Computed values

Within r2SCAN+rVV10, the MnFeNi (110) surface [I4mm] (8.6 Å film) is found to have a total magnetic moment per atom of 2.4 μ_B/atom. Nb2CN [Pmm2] was studied in GGA-PBE, where its density of electronic states g(E) within roughly 0.4 eV on either side of the Fermi level equals 0.528 states/eV per atom. A two-dimensional structure of PtPdSe2TeS was studied in PBE0@PBE (remark: doubtful), where its EA equals 3.6 eV. Hg2ZnTeS2 [Imm2] was studied in r²SCAN, where its calculated band gap equals 0.2 eV. Within GGA-PBEsol, the KNbS2 (11-20) surface [P63/mmc] (5.1 Å film) is found to have a specific surface energy of 1.0 J m-2. Cs2Pd3S4 [Fmmm] was studied in GGA-PBEsol, where its average high-frequency dielectric constant equals 6.469 and its n_∞ (orientational average) equals 2.543. HfSTe [P-6m2] was studied in vdW-DF2, where its density of electronic states g(E) within roughly 0.4 eV on either side of the Fermi level equals 0.555 states/eV per atom. the RhCo (11-20) surface [P-6m2] (8.0 Å film) was studied in GGA-PBE, where its specific surface energy equals 2.3 J m-2. Mg2Pt3O8 [R-3m] was studied in GGA-PBEsol, where its bulk modulus B equals 141 GPa. Within LDA, the ordered Sn0.25Si0.25Ge0.5 (11-20) surface [P3m1] (6.2 Å film, hydrogen-capped) is found to have an E_vac − E_VBM of 4.9 eV. Within GGA-PBE, V_N[0] (site 2 of 2) in δ3-molybdenum mononitride (32-atom cell, N-rich) is found to have an energy of formation of 1.7 eV. AlAg3 [Pm-3m] was studied in GGA-PBEsol (remark: doubtful: it includes the strain energy of another functional's geometry), where its alloy formation energy referenced to the Fm-3m phases of aluminum and silver equals -89.71 meV per atom. Within HSE03, a two-dimensional structure of GeBi2Te4 [R-3m] (1 layer) is found to have a calculated band gap of 1.3 eV. In the lab, bulk GeBi2Te4 (R-3m) shows a band gap of 0.2 eV. the RuPt (11-20) surface [P-6m2] (9.6 Å film) was studied in r²SCAN, where its average nearest-neighbor distance ⟨d_NN⟩ equals 2.599 Å, its slab thickness between the outermost nuclei equals 8.133 Å and its closest atom–atom distance equals 2.483 Å. Within r²SCAN, RbKBa5Sr [Amm2] is found to have an average distance between Sr and its 12 nearest neighbours of 4.598 Å. Within GGA-PBE, N_C (5-fold site) in rhombohedral aluminum carbide [R-3m] (1 in 12) (remark: doubtful) is found to have a substitution energy E_sub of -1.3 eV. Within r2SCAN+D3(BJ), V_Te[0] (6-fold site) in ordered Sb2Se1.5Te1.5 [P-1] (30-atom cell, from the pure elements) (remark: doubtful: it includes the strain energy of another functional's geometry) is found to have an energy of formation of 1.5 eV. Within GGA-PBE, a (001) slab of MgCuAl2 (about 7 Å thick) is found to have a work function φ of 3.9 eV. Within r2SCAN+rVV10, SnGeCSi5 [Cm] (remark: doubtful: it includes the strain energy of another functional's geometry) is found to have an E_form of 0.3 eV/atom. Within PET-OMat-S (machine-learned potential), Tl_In[0] (site 2 of 2) in TlInN2 [P3m1] (32-atom cell, from the pure elements) is found to have an energy of formation of 1.7 eV. the Pb3Sn (0001) surface [P63/mmc] (5.6 Å film) was studied in CHGNet 0.3.0 (machine-learned potential), where its specific surface energy equals 0.1 J m-2. TiVSiGe [Cm] was studied in GGA-PBEsol, where its E_form equals -0.4 eV/atom. the VNiP (110) surface [F-43m] (9.5 Å film) was studied in GGA-PBEsol, where its specific surface energy equals 1.6 J m-2. ordered La2Hf0.5Ti1.5O7 [R-3m] was studied in r²SCAN, where its hole eff. mass (directional harmonic avg.) equals 0.693 m₀ and its mixing energy relative to La2Ti2O7 and La2Hf2O7 in the Fd-3m structure equals 2.185 meV per atom.